DFT results

We ran PET-OMat-S (machine-learned potential) on HfRh in P21/m and found that its volume is 17.8 Å³ per atom. In the lab, HfRh (Pm-3m) shows a volume of 16.80 Å³/atom (diffraction).
We ran MACE-MPA-0 (machine-learned potential) on Si7C in Amm2 and found that its volume is 17.7 Å³ per atom.
When Hf3NbCN3 in I4mm is calculated with r²SCAN, the volume is 11.6 Å³ per atom.
We ran PBEsol on HgSe₂Te₂Zn₃ in P3m1 (uniaxial strain ε = -1.5% along [11-20]) and found that its volume is 26.5 Å³ per atom.
We ran TM on ScZr4 in I4/m and found that its volume is 23.0 Å³ per atom.
We ran r2SCAN+D3(BJ) on Li3RhO4 in Cmmm (-2% biaxial strain in the (010) plane) and found that its volume is 8.4 Å³ per atom.
When NiAs-type IrSb is calculated with PBEsol, the volume is 19.3 Å³ per atom.
When Cd₃MgS₃Se in P3m1 (biaxially strained by +1.2% in the (0001) plane) is calculated with WC, the volume is 25.6 Å³ per atom.